| crystal | space group | case | method | remark | result | measured |
|---|---|---|---|---|---|---|
| WO$_2$ | - | two-dimensional (2D) nanosheet | revPBE | - | electron affinity (EA) 4.88 eV | - |
| Sb$_2$Te$_3$ | - | two-dimensional (2D) nanosheet | PBEsol | - | electron effective mass m* 0.10 mₑ | - |
| PbZrBa$_2$O$_6$ | P4/mmm, #123 | - | r2SCAN | - | electron effective mass m* 0.22 mₑ | - |
| Ti5CoSb2 | I4/mcm | - | PBE | - | enthalpy of formation -0.45 eV atom⁻¹ | - |
| GaSe | - | two-dimensional (2D) nanosheet, on the lattice of GaS | HSEsol | - | computed bandgap energy 2.90 eV | - |
| MoWNb$_2$S$_8$ | P3m1, #156 | +2% biaxial strain in the (0001) plane | r²SCAN+D3(BJ) | - | cell volume per atom 19.3 Å^3/atom | - |
| MoWN$_2$ | P3m1, #156 | at 4 GPa | PBEsol | - | (V − V$_0$)/V$_0$ -0.996 % | - |
| Mo | - | +1.6% biaxial strain in the (001) plane | MEAM (force field) | - | strain energy E$_s$ 12.51 meV atom⁻¹; average in-plane stress (σ$_{xx}$ + σ$_{yy}$)/2 (tensile > 0) 7.786 GPa | - |
| Mo$_5$W$_3$ | C2/m, #12 | - | LDA | - | near-Fermi-level density of states (DOS, window half-width ≈ 0.2 eV) 0.529 states/eV per atom | - |
| Zn$_2$SSe | P3m1, #156 | +1% biaxial strain in the (0001) plane | LDA | - | strain energy E$_s$ 1.798 meV atom⁻¹; average in-plane stress (σ$_{xx}$ + σ$_{yy}$)/2 (tensile > 0) 1.389 GPa | - |
| CrMo$_2$Sc | P2/m, #10 | - | PBEsol | - | average distance from the Sc site to its 14 nearest neighbors 2.892 Å | - |
| TaWCN | P3m1 | - | LDA | - | enthalpy of formation -0.63 eV atom⁻¹ | - |
| zinc blende ZnS | F$\bar{4}$3m, #216 | -1% biaxial strain in the (001) plane | PBE | without LO-TO splitting | highest phonon wavenumber at q = 0 (without LO–TO splitting) 280 cm⁻¹ | unstrained ZnS (F-43m): highest zone-centre phonon = 276.9 cm⁻¹ (inelastic neutron scattering at room temperature) |
| Si3C2Ge | P3m1 | - | PBE | - | enthalpy of formation 0.20 eV atom⁻¹ | - |
| CSi$_7$ | Amm2, #38 | +2.4% biaxial strain in the (100) plane | LAK | - | computed bandgap energy 0.00 eV | - |
| CaB6 | Pm-3m | -2.25% uniaxial strain along [001], other dimensions held | MACE-MPA-0+D3(BJ) (machine-learned potential) | - | strain energy E$_s$ 5.908 meV atom⁻¹; axial stress under uniaxial loading (tensile positive) -8.757 GPa | - |